First-principles data

crystal & space group & system & method & remark & result & experiment \\
\hline
Pb5C3Ge2 & I-4m2 & - & GGA-PBEsol & doubtful & average DOS within approximately ±0.2 eV of the Fermi level 0.154 states/eV per atom & - \\
cubic Ag3SO4F & P-43m, cubic & -3% [110] uniaxial strain & r²SCAN & - & lowest ω_opt(Γ) (< 0 if imaginary) 22.85 cm^-1 & - \\
tetragonal Pb5C4Ge & I-4m2, tetragonal & biaxially strained by +0.5% in the (001) plane & r²SCAN & - & a 3.863 Å; c-axis length 28.51 Å; volumetric mass density 9.029 g cm⁻³; avg. NN distance r_NN 2.364 Å; d_min(C–first shell) 2.320 Å; maximum first-shell bond length around carbon 2.345 Å & - \\
tetragonal AgGaGe5 & P4/mmm, tetragonal & - & HSE & - & bulk modulus B_0 69 GPa & - \\
rhombohedral K3AuSe2 & R-3c, rhombohedral & - & MACE-MPA-0 (machine-learned potential) & - & V/N 36.0 Å^3/atom & volume = 34.49 Å³/atom (diffraction) \\
rhombohedral Bi2Se3 & - & +1.2% [11-20] uniaxial strain & r²SCAN+D3(BJ) & - & V/N 29.1 Å^3/atom & unstrained Bi2Se3 (R-3m): volume = 28.38 Å³/atom (diffraction) \\
chalcopyrite CuAlSe2 & I-42d, tetragonal & biaxially strained by -1% in the (100) plane & GGA-PBEsol & - & strain energy E_s 1.151 meV atom⁻¹; average in-plane stress (tensile positive) -0.873 GPa & - \\
trigonal Mg3CdZn2S6 & P3m1, trigonal & - & r²SCAN & - & harmonic mean of the directional hole effective masses 0.668 m₀ & - \\
triclinic TiSe2Cl2 & P-1, triclinic & - & optB88-vdW & doubtful: it includes the strain energy of another functional's geometry & formation energy per atom -1.23 eV/atom & - \\
AgMn2TlTe4 & I-42m & - & HISS & - & bulk modulus B_0 40 GPa & - \\
tetragonal Ag2CdSiSe4 & I-42m, tetragonal & -0.5% [001] uniaxial strain & HSE & without LO-TO splitting & highest-frequency Γ mode without LO–TO splitting 417 cm^-1 & - \\
ZnTiO3 & Cmc21 & +1.5% uniaxial strain along [010] & rigid-ion Morse (force field) & doubtful: it relaxed to a cell whose proportions differ from the given one's by over 8% & strain energy E_s 1.698 meV atom⁻¹; uniaxial stress (tension positive) 3.515 GPa & - \\
tetragonal ordered Mg0.5Hg0.5Se & P-4m2, tetragonal & - & B3LYP+SOC & - & max. Γ phonon freq. (computed cell) 263.4 cm^-1 & - \\
rhombohedral ScIn2GaN4 & R3m, rhombohedral & - & GGA-PBEsol & - & theoretical E_gap 1.28 eV & - \\
A15 Nb3Ge & - & - & WC & - & V/N 16.7 Å^3/atom & volume = 17.25 Å³/atom (diffraction) \\
Li4Se3S & P3m1 & - & HLE16 & - & electron band mass 0.46 m₀ & - \\